## Mg₃CdZn₂O₆ in Cm, -1.5% uniaxial strain along [010]
MACE-MPA-0 (machine-learned potential) results
strain energy: 1.026 meV atom⁻¹
applied uniaxial stress (σ > 0 for tension): -1.713 GPa

## α-quartz SiO₂ in P3₂21
PBEsol+D3(BJ) results
average electron effective mass: 0.83 m_e
experimental value: SiO2 (amorphous): electron mass = 0.5 m_e (film, tunnelling effective mass, thermally grown thin oxide, Fowler-Nordheim tunnelling)

## TiPtSi in F4̄3m
TASK results
calculated smallest direct gap: 2.261 eV

## Ge₃Si₃N₈ in Pm, +0.75% biaxial strain in the (001) plane
GGA-PBEsol results
remark: doubtful
strain energy: 1.517 meV atom⁻¹

## TiC in P6₃/mmc
PET-MAD-S 1.6 (machine-learned potential) results
formation enthalpy: -0.78 eV atom⁻¹
experimental value: TiC (Fm-3m): formation enthalpy = -184.1 kJ/mol (298.15 K, oxygen bomb calorimetry)

## Ru₂PtNiSi₄ in Pm
GGA-PBE results
mass density: 8.627 g/cm^3
mean nearest-neighbor separation: 2.391 Å
unit-cell parameter a: 5.535 Å
b-axis length: 3.119 Å
length of lattice vector c: 6.336 Å
conventional unit-cell parameter β: 90.23 °

## Be₃Mn in Pm3̄m
LDA results
mean atomic volume: 8.1 Å^3/atom

## ZrMoCN in R3m
GGA-PBE results
formation enthalpy: -0.74 eV atom⁻¹

## Cd₃HgSe₂Te₂ in Pmm2, -3% biaxial strain in the (001) plane, other dimensions held
LDA results
strain energy: 21.07 meV atom⁻¹
mean in-plane stress (negative in compression): -3.819 GPa

## SrPbTi₂O₆ in Pmm2, +2.4% uniaxial strain along [010]
GGA-PBE results
unit-cell parameter a: 3.830 Å
b-axis length: 7.863 Å
length of lattice vector c: 4.515 Å
mass density: 5.942 g/cm^3
mean nearest-neighbor separation: 2.005 Å
min. Ti–1NN distance: 1.762 Å

## TaNbW₂C₄ in P2/m
GGA-PBE results
density of electronic states g(E) within roughly 0.2 eV on either side of the Fermi level: 0.411 states/eV per atom

## θ-Al2O3 in C2/m, +4.5% uniaxial strain along [010], other dimensions held
GGA-PBEsol results
hole effective mass mh* harmonically averaged over directions: 5.412 m_e

## LiNbO₂S in Cc
SevenNet-0 (machine-learned potential) results
formation enthalpy: -1.94 eV atom⁻¹

## LuBiSc₂O₆ in P4/mmm
HSE results
calculated smallest direct gap: 2.477 eV

## zinc-blende InP in F4̄3m, -1% uniaxial strain along [111]
PBE+D3(BJ) results
mean atomic volume: 25.6 Å^3/atom
experimental value: unstrained InP (F-43m): volume = 25.27 Å³/atom (diffraction)

## MgGe₂TiTe₅ in P3m1
LDA results
mean atomic volume: 26.3 Å^3/atom

## PbSiGe₂ in P3m1, on the lattice of SnSiGe2
GGA-PBEsol results
density of electronic states g(E) within roughly 0.2 eV on either side of the Fermi level: 0.194 states/eV per atom
Fermi velocity averaged over the Fermi surface: 4.182 10⁵ m/s

## InSe in I4/mcm
MACE-MPA-0 (machine-learned potential) results
mean atomic volume: 29.3 Å^3/atom

## CdBiS2Cl in Pnma, -3% biaxial strain in the (100) plane
GGA-PBE results
hole effective mass mh* harmonically averaged over directions: 3.709 m_e
strain energy: 8.026 meV atom⁻¹
mean in-plane stress (negative in compression): -1.749 GPa

## MgInAlO4 in Imma, +1% uniaxial strain along [001]
GGA-PBEsol results
first-shell Al bond distance (max.): 1.987 Å
average Poisson strain: -0.373 %

## Sr2AlNbO6 in P4/mmm, +0.8% biaxial strain in the (001) plane
CHGNet 0.3.0+D3(BJ) (machine-learned potential) results
strain energy: 1.708 meV atom⁻¹
mean in-plane stress (negative in compression): 2.869 GPa

## HfTi3N4 in P4/mmm, +1% biaxial strain in the (001) plane
GGA-PBE results
unit-cell parameter a: 3.106 Å
length of lattice vector c: 8.623 Å
mass density: 7.548 g/cm^3
mean nearest-neighbor separation: 2.106 Å
min. Hf–1NN distance: 2.196 Å
first-shell Hf bond distance (max.): 2.200 Å

## Li₂TaNbO₆ in C2, -1% uniaxial strain along [001]
GGA-PBE results
average electron effective mass: 1.65 m_e

## PbSn₂Se₃ in P3̄m1, -4.5% uniaxial strain along [0001]
GGA-PBEsol results
lowest zone-centre optic mode frequency (negative when imaginary): 36.47 cm-1

## Al₂SnO₅ in Cmcm, +1.6% biaxial strain in the (001) plane, other dimensions held
GGA-PBEsol results
average electron effective mass: 0.36 m_e

## TiPt₃Si₄ in Pm, +3% biaxial strain in the (001) plane, other dimensions held
GGA-PBE results
mean nearest-neighbor separation: 2.490 Å
min. Pt–1NN distance: 2.445 Å
first-shell Pt bond distance (max.): 3.145 Å

## ZrTi₃CrN₅ in I4mm
RPBE results
total magnetic moment per atom: 0.24 μB/atom

## hexagonal La₂O₂S
MACE-MPA-0 (machine-learned potential) results
mean atomic volume: 19.9 Å^3/atom
experimental value: volume = 19.70 Å³/atom (diffraction)

## GaB₂N₂P in P3m1
LDA results
mean atomic volume: 9.4 Å^3/atom

## AgCu₅I₆ in Pm, +1.5% uniaxial strain along [010]
GGA-PBE results
first-shell I bond distance (max.): 2.825 Å
average Poisson strain: -0.495 %

## GaAlSb₂ in R3m, -1% biaxial strain in the (0001) plane
LDA results
unit-cell parameter a: 4.251 Å
length of lattice vector c: 21.15 Å
mass density: 5.121 g/cm^3
mean nearest-neighbor separation: 2.613 Å
min. Al–1NN distance: 2.615 Å
first-shell Al bond distance (max.): 2.640 Å

## Ti₂TaCo₃ in Cm, -1.6% uniaxial strain along [001]
GGA-PBEsol results
density of electronic states g(E) within roughly 0.4 eV on either side of the Fermi level: 0.991 states/eV per atom
strain energy: 1.076 meV atom⁻¹
applied uniaxial stress (σ > 0 for tension): -1.575 GPa